Calculated properties

HISS gives BiAgBaTe$_3$ (P2$_1$/m) a calculated band gap of 1.48 eV.
vdW-DF predicts that α-Sr2VO4 (I4/mmm) has a calculated band gap of 0.00 eV. Experimentally, Sr2VO4 (I4/mmm) has a band gap of 0.2 eV (film, optical conductivity).
r2SCAN meta-GGA predicts that the (110) face of SnZrTe$_4$ (Imma) (5.6 Å thick) has a work function of 4.99 eV.
r2SCAN meta-GGA gives Ga$_3$Pt$_2$Mg$_4$ (C2/m) a lattice constant a of 13.78 Å, a lattice constant b of 4.251 Å, a lattice constant c of 5.517 Å, a density of 7.238 g/cm³, a mean distance to the nearest neighbour of 2.635 Å and a β of the conventional cell of 98.56 °.